Simulation summary

- orthorhombic silver thiophosphate [Pmn2_1, orthorhombic]: HSE06 hybrid DFT cell volume per atom 22.0 Å^3/atom; vs measured: volume 21.32 Å³/atom (diffraction)